DFT results

r²SCAN+SOC run on PtCu6 (R-3m), neutral Pt-on-Cu antisite (site 2 of 3), 28-atom cell finished: density of states within about 0.4 eV of the Fermi level = 0.311 states/eV per atom
DFT-r2SCAN run on CsInBr3 (cesium indium bromide) (R-3), V_Cs⁰ center, 30-atom supercell, elemental reference states finished: formation energy = 3.98 eV
DFT-r2SCAN run on InAlSb2 (indium aluminum antimonide) (R3m), V_In⁰ center (site 2 of 2), supercell size: 32 atoms finished: theoretical widest gap near the Fermi level = 0.696 eV, theoretical gap between filled and empty levels = 0.000 eV
r²SCAN+rVV10 run on Y2Rh3Cu intermetallic (R-3m), V_Y⁰ center, 24-atom supercell, elemental reference states finished: formation energy = 2.20 eV
DFT-PBEsol run on FePt3Ni12 (I4/mmm), neutral Ni-on-Pt antisite (site 1 of 2), 32-atom cell, from the pure elements finished: formation energy = 0.35 eV
DFT-PBEsol run on K6CdTe4 (potassium cadmium telluride) (P6_3mc), V_K⁰ center (9-fold site), supercell size: 44 atoms (remark: doubtful) finished: net spin moment of the cell = 0.486 μB, largest spin moment on one atom = 0.028 μB
DFT-r2SCAN run on InAl4N5 (I-4) finished: volume = 11.3 Å³/atom
DFT-PBEsol run on Co2MoSi3 (cobalt molybdenum silicide) (R3m), (11-20) surface plane, 5.7 Å thick film (remark: doubtful) finished: work function = 4.61 eV
DFT-HSE06 run on BaS3 (Aea2) finished: theoretical smallest direct gap = 2.192 eV; vs experiment: BaS3 (P-421m): optical gap = 2.6 eV (give or take 0.1, at room temperature, from a Tauc plot of transmittance, on a polycrystalline film)
B3PW91 run on low quartz (SiO2), Be_Si center, 1/9 substitution finished: theoretical widest gap near the Fermi level = 4.911 eV, theoretical gap between filled and empty levels = 2.503 eV, net spin moment of the cell = 2 μB, largest spin moment on one atom = 0.428 μB; vs experiment: undoped SiO2 (quartz, P3121): band gap = 9.0 eV (approximate)
r²SCAN+rVV10 run on Ni3Te2Se4 (110) surface (C2/m), 10.8 Å thick film finished: density of states within about 0.2 eV of the Fermi level = 0.646 states/eV per atom
DFT-r2SCAN run on Y2PtSi (yttrium platinum silicide) (P2_1/m), (001) surface plane, 14.6 Å thick film finished: surface energy = 1.31 J/m2
r²SCAN+D3(BJ)-ATM run on Sc2O2ClBr (Pmm2) (remark: doubtful) finished: mean electron effective mass = 1.72 m_e
PET-OMat-S (machine-learned potential) run on TaNi4Al5 intermetallic (P4/mmm), (110) surface plane, 4.0 Å thick film finished: surface energy = 1.67 J/m2
PET-OMAD-S (machine-learned potential) run on La2ScAg intermetallic (P4mm) finished: volume = 27.0 Å³/atom
r²SCAN+SOC run on Ba2Nb5O9 (barium niobium oxide) (P4/mmm), W_Nb center (5-fold site), 1/10 substitution (remark: doubtful: it includes the strain energy of another functional's geometry) finished: substitution energy = 2.16 eV